Calculated properties

orthorhombic FePd₄Au (Pmmm), up-down-up-down spin configuration by mBEEF => largest local spin magnetic moment μ_spin 3.501 Bohr magnetons, ΔE vs. the FM-start solution 120.7 meV per Fe atom
CaAlF5 (Immm), on the lattice of CaCoF5 by HSE06+BSE => binding energy of the lowest zero-momentum exciton 1.911 eV, lowest optically allowed excitonic transition energy 7.391 eV, index of refraction n at a wavelength of 589 nm accounting for electron-hole attraction 1.394
tetragonal Cu₂RhAl₃ (P4/mmm) by SCAN => DOS near EF (about ±0.2 eV) 0.335 states/eV per atom
orthorhombic Co₂Ni₃Si₁₀ (Immm), biaxially strained by -1.2% in the (001) plane by GFN1-xTB (tight binding) => strain-induced change in total energy 2.098 meV/atom, average in-plane stress (σxx + σyy)/2 (tensile > 0) -1.964 GPa
tetragonal Y₂Mn₃NiSi₄ (P4̄m2) by SevenNet-l3i5 (machine-learned potential) => minimum optical phonon frequency ω_min at the Γ point (imaginary modes negative) 100.1 cm^-1
orthorhombic CCl₂F₃I (Cmce) by r²SCAN+rVV10 => ΔEf -1.1 eV per atom
In2SSe2 (P-3m1) by HSE06+D3(BJ) => calculated energy gap 0.9 eV
FeS (P63/mmc) by PBEsol => cell volume per atom 12 Å3/atom; vs measured: FeS (P-62c): volume = 15.08 Å³/atom (294 K, diffraction)
β-Li₃N, sheared by +4.5% between the [112̄0] and [11̄00] axes by HSE06 => mean NN distance 2.021 Å, minimum first-shell distance around N 1.994 Å, maximum first-shell N–neighbour separation r_max 2.385 Å
rhombohedral Ba₄Se₃ (R3̄m) by optB86b-vdW => DOS near EF (about ±0.2 eV) 0.520 states/eV per atom
hexagonal LaSi₄C₄ (P6̄m2) by HSE06 => DOS near EF (about ±0.2 eV) 0.285 states/eV per atom
CeAuOS (Cmme), +3.6% shear strain between [010] and [001] by OFR2 (remark: doubtful: the cells may be in different spin or electronic states, so their differences needn't come from the stated change) => DOS near EF (about ±0.2 eV) 0.660 states/eV per atom, spin polarization near the Fermi level 73.54 %, largest local spin magnetic moment μ_spin 0.785 Bohr magnetons